Computed values

r2SCAN+rVV10 run on hexagonal TaMoS4 in P-6m2, point defect Br_S (next to 3 Mo), 1 in 16 finished: mean density of states in a window of roughly ±0.4 eV centred on E_F = 0.408 states/eV per atom
HSE03 run on orthorhombic GeSe, 2D form, 1 layer finished: ionisation energy = 4.71 eV [expt.: GeSe (orthorhombic (GeS-type, Pnma)): ionisation energy 5.47 eV (photoemission)]
HSE06@PBE run on MgCd3Zn4O8 in P3m1, neutral Mg-on-Zn antisite (site 2 of 2), 32-atom cell finished: calculated largest energy gap near the Fermi level = 2.064 eV, calculated gap between the highest occupied and lowest unoccupied levels = 2.064 eV
LDA run on SnGe in F-43m, (110) surface, 10.8 Å film, hydrogen-capped finished: calculated bandgap energy = 0.65 eV
PBE run on rhombohedral Ga3AlO6 in R3, point defect In_Al, 1 in 4 finished: calculated largest energy gap near the Fermi level = 2.606 eV, calculated gap between the highest occupied and lowest unoccupied levels = 2.606 eV [expt.: Al0.5Ga1.5O3 (alloy, monoclinic beta, C2/m): band gap 5.15 eV (film, XPS energy loss onset)]
revTPSS run on P, point defect Sb_P in a sheet, 3.12% Sb (remark: doubtful) finished: ionisation energy = 6.20 eV
PBE run on GeBiSb3Te7 in P3m1, neutral Sb vacancy (site 2 of 3), 36-atom cell, from the pure elements (remark: doubtful: it includes the strain energy of another functional's geometry) finished: E_form = 1.57 eV
PBE run on trirutile MgTa2O6, (001) slab, 4.6 Å film finished: E_vac − E_CBM = 5.87 eV
PBEsol run on monoclinic Ge3Si3N8 in Pm, point defect C_N (site 3 of 8), 1 in 16 finished: ΔE_sub = 3.62 eV
revPBE run on trigonal ScCu2InO4 in P-3m1, point defect V_In^{0}, 32-atom cell, from the pure elements (remark: doubtful: it includes the strain energy of another functional's geometry) finished: E_form = 5.56 eV
WC run on orthorhombic ZrPtNiSi2 in F222 finished: mean density of states in a window of roughly ±0.4 eV centred on E_F = 0.597 states/eV per atom
PBEsol run on monoclinic GeSiN2O in P21, (001) slab, 14.4 Å film finished: average nearest-neighbor distance = 1.699 Å, geometric slab thickness excluding atomic radii = 12.76 Å, shortest interatomic distance = 1.634 Å